DFT results

trigonal selenium (Se) in P3121; PBEsol+D3(BJ) (remark: without LO-TO splitting); top optical phonon 199 cm⁻¹ [measured: highest zone-centre phonon = 237 cm⁻¹ (trigonal, A1 mode, Raman scattering)]
orthorhombic sodium nitrite (NaNO2) in Imm2, +1.6% uniaxial strain along [001], other dimensions held; WC; computed smallest direct gap 2.593 eV [measured: unstrained NaNO2 (Imm2): optical gap = 3.14 eV (293.15 K, optical absorption edge)]
orthorhombic HfSnSe4 in Cmmm, on the lattice of TiSnSe4; DFT (r2SCAN); computed band gap 0.00 eV
SnSiO4 in C2, +1.5% uniaxial strain along [010]; DFT (PBEsol); lattice constant a 5.231 Å; lattice constant b 9.450 Å; lattice constant c 8.843 Å; density 3.203 g/cm³; mean distance to the nearest neighbour 1.700 Å; shortest distance from Sn to its first shell of neighbours 1.917 Å
SnBiSbTe4, atomically thin sheet, +3% uniaxial strain in its plane, at right angles to a shortest lattice vector, other dimensions held; HSE06@PBE; ionization potential 5.33 eV
rhombohedral IrRhCo2 in R-3m, +0.75% shear strain between [0001] and [1-100]; vdW-DF2; net moment 1.18 μB per atom
CuF2 in P42/mnm; SevenNet-0 (machine-learned potential); volume 11.6 Å³ per atom [measured: CuF2 (P21/c): volume = 11.57 Å³/atom (diffraction)]
orthorhombic NbW3 in Cmmm; r2SCAN+SOC; density of states within about 0.2 eV of the Fermi level 0.362 states/eV per atom; mean Fermi velocity 7.290 10⁵ m/s
orthorhombic InAl5P2As4 in Pmm2; DFT (r2SCAN); hole mass (harmonic mean over directions) 0.288 m_e
tetragonal Pd8PI in P-4, -2% uniaxial strain along [110]; DFT (PBE); lattice constant c 5.972 Å; density 10.16 g/cm³; mean distance to the nearest neighbour 2.402 Å; shortest distance from Pd to its first shell of neighbours 2.332 Å; longest distance from Pd to its first shell of neighbours 2.427 Å; mean transverse strain 0.819 %
hexagonal rubidium cadmium chloride (RbCdCl3) in P63mc; DFT (PBEsol) (remark: doubtful); hole mass (harmonic mean over directions) 1.131 m_e
NbV3Si3Ge in Pm; PET-OMat-S (machine-learned potential); bulk modulus 158 GPa
MoP2 in C2/m; DFT (LDA); density of states within about 0.2 eV of the Fermi level 0.222 states/eV per atom
rhombohedral Li2TaNbO6 in R-3; PW91 (remark: without LO-TO splitting); top optical phonon 874 cm⁻¹
PaC in Fm-3m; DFT (LDA) (remark: without LO-TO splitting); top optical phonon 385 cm⁻¹
orthorhombic GeSiO4 in Cmmm; BLYP; volume 9.3 Å³ per atom